Within DFT-PBEsol, SiGe5 (space group P21, no. 4) is found to have a ΔEf of 0.12 eV atom⁻¹. Within DFT-PBE, TiMoS2Te2 (space group P-6m2, no. 187) (remark: doubtful: it includes the strain energy of another functional's geometry) is found to have a ΔEf of -0.61 eV atom⁻¹. Within PBE+D3, a sheet of In2AlSe3 (remark: doubtful: it includes the strain energy of another functional's geometry) is found to have a ΔEf of -0.55 eV atom⁻¹. Within MACE-MPA-0+D3(BJ) (machine-learned potential), Ga5AlSb6 (space group C222, no. 21) is found to have a ΔEf of -0.11 eV atom⁻¹. Cs4SnGeICl11 (space group Cm, no. 8) was studied in DFT-r2SCAN, where its ΔEf equals -1.68 eV atom⁻¹. MgZnO2 (space group R3m, no. 160) was studied in DFT-r2SCAN, where its ΔEf equals -2.28 eV atom⁻¹. Within revTPSS, MgGeTe3 (space group Pm, no. 6) (remark: doubtful: it includes the strain energy of another functional's geometry) is found to have a ΔEf of -0.31 eV atom⁻¹. An isolated sheet of TiPI (space group P3m1, no. 156) (number of layers: 1) was studied in DFT-PBE (remark: doubtful: it includes the strain energy of another functional's geometry), where its ΔEf equals -0.67 eV atom⁻¹. WC-type MoP was studied in DFT (LDA) (remark: doubtful: it includes the strain energy of another functional's geometry), where its ΔEf equals -0.77 eV atom⁻¹. HfGeTe4 (space group Cmc21) was studied in PBE+D3(BJ), where its ΔEf equals -0.47 eV atom⁻¹. Within MACE-MPA-0 (machine-learned potential), an isolated sheet of FeCoSeTe (space group Pmm2, no. 25) (number of layers: 1) (remark: doubtful: it includes the strain energy of another functional's geometry) is found to have a ΔEf of -0.15 eV atom⁻¹. C54-TiSi2 was studied in PET-OMat-S (machine-learned potential), where its ΔEf equals -0.55 eV atom⁻¹. In experiments on it, the formation enthalpy is -170 kJ/mol (give or take 0.029, by high-temperature calorimetry).